Within r2SCAN+U, IrWO6 (R-3) is found to have a volume per atom of 12.9 Å^3/atom. trigonal yttrium oxytelluride (#164) was studied in r2SCAN+rVV10, where its volume per atom equals 18.8 Å^3/atom. Within DFT (r2SCAN), rhombohedral BaMoO3 (#166) is found to have a volume per atom of 13.7 Å^3/atom. tetragonal Ra2BaIrO6 (#87) was studied in DFT (r2SCAN), where its volume per atom equals 17.0 Å^3/atom. monoclinic RuPSe (#14) was studied in r2SCAN+rVV10, where its volume per atom equals 16.3 Å^3/atom. half-Heusler YAuSn (#216) was studied in DFT (r2SCAN), where its volume per atom equals 25.0 Å^3/atom. Experimentally, YAuSn (P63mc) has a volume of 22.87 Å³/atom (diffraction). Within DFT (r2SCAN), Sc3MgSi (I4/mcm) is found to have a volume per atom of 21.6 Å^3/atom. Within r2SCAN+rVV10, triclinic IrO(AsO4) (#1) is found to have a volume per atom of 13.2 Å^3/atom. Cu3FeGaRh3O9 (P3m1) was studied in r2SCAN+U+rVV10, where its volume per atom equals 11.3 Å^3/atom. orthorhombic Ba2IrO3N (#71) was studied in DFT (r2SCAN), where its volume per atom equals 15.3 Å^3/atom. Within r2SCAN+rVV10, monoclinic PmP2O6Br (#4) is found to have a volume per atom of 16.3 Å^3/atom. Within DFT (r2SCAN), orthorhombic LaAu3Zn5 (#62) is found to have a volume per atom of 18.3 Å^3/atom. orthorhombic LaHfCoSi (#38) was studied in DFT (r2SCAN), where its volume per atom equals 21.0 Å^3/atom. Re2RuZn2P3 (I4mm) was studied in r2SCAN+rVV10, where its volume per atom equals 13.9 Å^3/atom. orthorhombic Sr3Co2O6 (#68) was studied in r2SCAN+U, where its volume per atom equals 13.7 Å^3/atom. Within DFT (r2SCAN), YGa3N4 (Cmc21) is found to have a volume per atom of 12.3 Å^3/atom. Sr4ScO5 (C2/m) was studied in DFT (r2SCAN), where its volume per atom equals 18.8 Å^3/atom. trigonal Sr2ZnTl2Sn (#156) was studied in DFT (r2SCAN), where its volume per atom equals 29.1 Å^3/atom. zincblende cobalt(II) selenide was studied in r2SCAN+rVV10, where its volume per atom equals 20.7 Å^3/atom. When CoSe (P63/mmc) is measured, the volume is 15.12 Å³/atom (diffraction). infinite-layer NdNiO2 was studied in DFT (r2SCAN), where its volume per atom equals 12.6 Å^3/atom. Measurements on NdNiO2 (P4/mmm) find a volume of 12.61 Å³/atom (diffraction). monoclinic Li2Mg6FeGaO8(CO3)2 (#7) was studied in r2SCAN+U, where its volume per atom equals 11.0 Å^3/atom. Within DFT (r2SCAN), monoclinic BaY3InSi2 (#14) is found to have a volume per atom of 28.2 Å^3/atom. monoclinic ZrNiCu2 (#8) was studied in DFT-PBEsol, where its volume per atom equals 13.5 Å^3/atom. Cu4Si3 (R-3m) was studied in DFT (r2SCAN), where its volume per atom equals 14.0 Å^3/atom. monoclinic MgSc2TaS6 (#6) was studied in r2SCAN+rVV10, where its volume per atom equals 19.9 Å^3/atom. Within DFT (r2SCAN), monoclinic MgReN3 (#15) is found to have a volume per atom of 22.1 Å^3/atom. triclinic CaGe2As2 (#2) was studied in DFT (r2SCAN), where its volume per atom equals 24.6 Å^3/atom. Within r2SCAN+rVV10, trigonal ScNiAg3Bi3 (#156) (no spin) is found to have a volume per atom of 22.6 Å^3/atom. Within DFT (r2SCAN), rhombohedral Ta11Au2C9 (#166) is found to have a volume per atom of 12.4 Å^3/atom. Within DFT (r2SCAN), Ba2LaAg2 (Cmcm) is found to have a volume per atom of 36.9 Å^3/atom. Within r2SCAN+U, triclinic SrBiCoSbO6 (#2) is found to have a volume per atom of 12.8 Å^3/atom. Within r2SCAN+rVV10, rhombohedral Sc3RhO6 (#146) is found to have a volume per atom of 11.3 Å^3/atom.